Q: What does DFT-HSE06 give for tetragonal ordered Mg0.5Cd0.5Se [P-4m2]?
A: The theoretical smallest direct gap is 2.50 eV.

Q: What does DFT-HSE06 give for PtGeSe [Pca21]?
A: The theoretical smallest direct gap is 1.48 eV and the theoretical band gap with SOC is 0.87 eV.

Q: What does DFT-HSE06 give for rhombohedral ordered Hg0.5Cd0.5Te0.5S0.5 [R3m]?
A: The theoretical smallest direct gap is 0.31 eV.

Q: What does DFT-HSE06 give for rhombohedral ordered Ga0.5Al0.5Sb [R3m]?
A: The theoretical smallest direct gap is 1.05 eV.

Q: What does DFT-HSE06 give for tetragonal BeGe2N4Zn [I-42m]?
A: The theoretical smallest direct gap is 3.62 eV.

Task: estimate the DFT-HSE06 result for chalcopyrite MgP2Sn.
Answer: theoretical smallest direct gap 2.10 eV

Task: estimate the r2SCANh result for Ba2InSbO6 [Fm-3m].
Answer: theoretical smallest direct gap 2.64 eV, theoretical band gap with SOC 2.64 eV, mass density 7.143 g/cm³ and energy above the lowest-energy combination of other phases -78 meV per atom
Measurements on Ba2InSbO6 (tetragonal) find a density of 7.33 g/cm³.

Task: estimate the DFT-HSE06 result for orthorhombic lithium dihydrogen arsenate (LiH2AsO4) [Pna21].
Answer: theoretical smallest direct gap 6.30 eV

Task: estimate the DFT-HSE06 result for tetragonal Ba6HORb2Sb5 [I4/mcm].
Answer: theoretical smallest direct gap 1.62 eV

Task: estimate the DFT-HSE06 result for CuGaSeS [I212121].
Answer: theoretical smallest direct gap 1.80 eV
As measured, CuGaSeS (I-42d) has an optical gap of 1.92 eV (absorption).

Task: estimate the DFT-HSE06 result for monoclinic AlCl6Cr [C2].
Answer: theoretical smallest direct gap 4.17 eV

Q: What does DFT-HSE06 give for tetragonal InKSe2 [I-42d]?
A: The theoretical smallest direct gap is 2.34 eV, the mass density is 3.86 g/cm³ and the energy above the lowest-energy combination of other phases is 33 meV per atom.
Experiment gives InKSe2 (C2/c) an optical gap of 2.71 eV (at an unstated temperature, from a Tauc plot of absorption, on a film).

Task: estimate the DFT-HSE06 result for KSrBr3 [R-3].
Answer: theoretical smallest direct gap 5.81 eV

Task: estimate the DFT-HSE06 result for monoclinic Br2Te2Th [C2/m].
Answer: theoretical smallest direct gap 1.01 eV

Task: estimate the DFT-HSE06 result for orthorhombic CrFeO6Te [Cmmm].
Answer: theoretical smallest direct gap 3.01 eV and theoretical band gap with SOC 3.01 eV

Q: What does DFT-HSE06 give for ScVO3 [Ibca]?
A: The theoretical smallest direct gap is 2.54 eV, the mass density is 4.32 g/cm³ and the energy above the lowest-energy combination of other phases is 11 meV per atom.

Task: estimate the DFT-HSE06 result for Sc2TeSe2 [C2/m].
Answer: theoretical smallest direct gap 1.30 eV and theoretical band gap with SOC 0.60 eV

Q: What does DFT-HSE06 give for rhombohedral sodium lanthanum oxide (NaLaO2) [R-3m]?
A: The theoretical smallest direct gap is 5.82 eV, the mass density is 4.98 g/cm³ and the energy above the lowest-energy combination of other phases is 53 meV per atom.

Task: estimate the DFT-HSE06 result for NdMg2RuO6 [Pc] (remark: 4f levels left out).
Answer: theoretical smallest direct gap 2.68 eV

Task: estimate the DFT-HSE06 result for monoclinic NiO4V [C2/c].
Answer: theoretical smallest direct gap 2.19 eV, mass density 4.30 g/cm³ and energy above the lowest-energy combination of other phases 161 meV per atom

Task: estimate the DFT-HSE06 result for rhombohedral elemental sulfur (S) [R-3].
Answer: theoretical smallest direct gap 3.04 eV

Task: estimate the DFT-HSE06 result for antifluorite sodium monosulfide.
Answer: theoretical smallest direct gap 3.61 eV

Task: estimate the DFT-HSE06 result for tetragonal ordered Mg0.5Hg0.5Te [I-42d].
Answer: theoretical smallest direct gap 1.57 eV and theoretical band gap with SOC 1.28 eV

Q: What does DFT-HSE06 give for C7H7N2SBr [C2/c]?
A: The theoretical smallest direct gap is 4.41 eV.